First-principles data

As measured, SiC (24-layer polytype, R3m) has a volume of 10.37 Å³/atom (diffraction). When SiC (Pbca) is calculated with DFT (r2SCAN), the atomic volume is 10.8 Å³/atom.